{"compound": "Ta2W2Re", "space_group": "I4mm, no. 107", "method": "hybrid DFT (HSE06)", "average volume per atom [Å^3/atom]": 16.3}
{"compound": "Y2AlSi2", "space_group": "Immm", "system": "+0.5% biaxial strain in the (001) plane", "method": "PET-OMAD-S (machine-learned potential)", "average volume per atom [Å^3/atom]": 20.0, "measured": "unstrained Y2AlSi2 (Immm): volume = 20.17 Å³/atom (diffraction)"}
{"compound": "Ge8SiC", "space_group": "Imm2, no. 44", "system": "(001) plane strained biaxially by -2.4%", "method": "PET-OMAD-S (machine-learned potential)", "min. optical phonon freq. at Γ (imag. as negative) [cm^-1]": 55.54}
{"compound": "Na2N3I", "space_group": "P4/mbm, no. 127", "method": "DFT (PBEsol)", "static dielectric constant κ": 12.8}
{"compound": "CaYGaSi", "space_group": "Amm2, no. 38", "method": "SCAN", "remark": "doubtful", "mean Fermi velocity ⟨vF⟩ [10⁵ m/s]": 2.882}
{"compound": "BaPdInZn2", "space_group": "I4mm, no. 107", "method": "rev-vdW-DF2", "electronic density of states near the Fermi level (within about 0.2 eV) [states/eV per atom]": 0.587}
{"compound": "Ba2SeTe", "space_group": "R-3m, no. 166", "method": "vdW-DF3-opt1", "average volume per atom [Å^3/atom]": 38.7}
{"compound": "Zn4SSe2Te", "space_group": "I-42m", "system": "-3% uniaxial strain along [001]", "method": "DFT (r2SCAN)", "static dielectric constant κ": 9.7}
{"compound": "Cs2YLuS4", "space_group": "P-3m1, no. 164", "method": "TM", "calculated band-gap energy [eV]": 2.09}
{"compound": "bromine monochloride", "space_group": "Cmcm, no. 63", "system": "(100) plane strained biaxially by +0.5%", "method": "HSE06+D3", "calculated minimum direct energy gap [eV]": 3.298}
{"compound": "CuAl2-type iron digermanide", "system": "at 9 GPa", "method": "hybrid DFT (HSE06)", "calculated band-gap energy [eV]": 0.00, "measured": "FeGe2 (I4/mcm) at ambient pressure: band gap = 0 eV (metallic, no gap)"}
{"compound": "NaBeAs", "space_group": "P-6m2, no. 187", "method": "PET-OMat-S+D3(BJ) (machine-learned potential)", "G_VRH [GPa]": 35.25, "VRH Young's modulus [GPa]": 85.37, "energy difference ΔE with respect to the P63/mmc phase [meV/atom]": 21.35, "polycrystalline Poisson's ratio ν (Hill average)": 0.211}